Computed values

At the DFT (r2SCAN) level, La9Ni2Sb3As6 (R-3m) (spin-unpolarized) shows a calculated Eg of 0.00 eV.

According to DFT (r2SCAN), the potassium chromium tin oxide KCrSn2O6 (P6_3/mcm) has a density of 4.34 g/cc, an energy relative to the most stable decomposition products of 34 meV/atom and a cohesive energy of 4.78 eV per atom.

According to r2SCAN+rVV10, Cs2NaSbBr6 (Fm-3m) has an E_f of -1.50 eV per atom.

At the hybrid DFT (HSE06) level, the Rb-In-Pb compound Rb5InPb8 (R-3m) shows a calculated Eg (direct) of 0.36 eV.

At the DFT (r2SCAN) level, the Pd-Pt-Cu compound PdPtCu2 (Fm-3m) shows an E_f of -0.13 eV per atom.

According to DFT-PBE, Na3WO4Cl (P4/nmm) has an average volume per atom of 17.4 Å^3/atom. When it is measured, the volume is 16.83 Å³/atom (293 K, diffraction).

At the r2SCAN+U level, strontium hexafluorotitanate (R-3m) shows an average volume per atom of 12.9 Å^3/atom.

According to DFT (r2SCAN), the titanium iridium silicide TiIr2Si2 (P-3m1) has an average volume per atom of 15.2 Å^3/atom.

At the hybrid DFT (HSE06) level, chromium vanadate (I4_1md) shows a calculated Eg of 1.65 eV. Experimentally, CrVO4 (Cmcm) has an optical gap of 2.62 eV (from a Tauc plot for direct transitions, at room temperature, by optical absorption, on a pressed polycrystalline pellet).

According to DFT (r2SCAN), the lead mercury fluoride PbHgF4 (Fddd) has a calculated Eg of 3.05 eV.

According to r2SCAN+rVV10, Ru2ClF5 (C2) has a transport spin polarization for the optimal current direction of 0.0 %, a maximum altermagnetic spin splitting of 0.00 eV, a mean altermagnetic band splitting of 0.000 eV and an altermagnetic (AM) stabilisation energy ΔE = min(E_non-AM) − min(EAM) of -17.3 meV per magnetic atom.

At the r2SCAN+rVV10 level, the manganese thorium oxide MnThO (P4/nmm) shows a calculated Eg of 0.00 eV.

At the DFT (r2SCAN) level, the iron titanium sulfide Fe3TiS4 (P-43m) shows an E_f of -0.77 eV per atom.

At the DFT (r2SCAN) level, the sodium manganese oxide Na2MnO2 (Cccm) shows a total magnetic moment per atom of 0.00 μB/atom.

According to r2SCAN+rVV10, Fe3GaTe2 (P63/mmc) has a calculated Eg of 0.00 eV.

According to DFT-PBE, Hf5TaTe2S (Amm2) has an E_f of -0.45 eV per atom.

At the r2SCAN+rVV10 level, strontium hydroxyfluoride (P-42_1m) shows an average volume per atom of 12.7 Å^3/atom.

According to DFT (r2SCAN), rubidium acetylide (P-62m) has a density of 2.95 g/cc, an energy relative to the most stable decomposition products of 227 meV/atom and a cohesive energy of 3.99 eV per atom.

According to DFT (r2SCAN), NaGeTaO5 (C2/c) has an average volume per atom of 12.8 Å^3/atom. Experimentally, NaGeTaO5 (C2/c) has a volume of 12.88 Å³/atom (295 K, diffraction).

According to DFT (r2SCAN), Na2BeGeO4 (Pc) has an E_f of -2.20 eV per atom.

According to DFT-PBE, the beryllium boride Be2B3 (R-3m) has a bulk modulus B0 of 187 GPa.

According to DFT (r2SCAN), the zirconium molybdenum carbide ZrMoC2 (P6_3/mmc) has an average volume per atom of 11.4 Å^3/atom.

According to DFT (r2SCAN), the yttrium zirconium oxide Y4Zr3O12 (R3) has a total magnetic moment per atom of 0.00 μB/atom.

According to DD-r2SCANH with spin-orbit coupling, TiGe2O6 (Pmn2_1) has a calculated Eg of 4.01 eV.

At the DFT-PBE level, the Mn-Ir compound MnIr2 (Pnma) shows a calculated Eg of 0.00 eV.

According to DFT (r2SCAN), the silver cobalt fluoride AgCoF5 (C2/c) has a density of 4.60 g/cc and a cohesive energy of 3.52 eV per atom.

At the DFT (r2SCAN) level, the Li-Ba-La compound Li12Ba4La (P-6m2) shows an E_f of 0.07 eV per atom.

At the DFT-PBE level, LiLuO2 (R-3m) shows a calculated Eg of 4.25 eV.

At the r2SCAN+U level, K2VBr2Cl4 (I4/m) shows an average volume per atom of 27.8 Å^3/atom.

According to DFT (r2SCAN), Lu2CSb (P6_3/mmc) has an E_f of -0.83 eV per atom.

According to DFT (r2SCAN), the zirconium cobalt gallium hydride Zr10Co10Ga10H9 (P-4) has a density of 7.46 g/cc, an energy relative to the most stable decomposition products of 66 meV/atom, a cohesive energy of 4.38 eV per atom and a D(EF) of 0.41 per eV per atom.

According to DFT (r2SCAN), silver hexachlororhenate (Fm-3m) has an E_f of -0.62 eV per atom.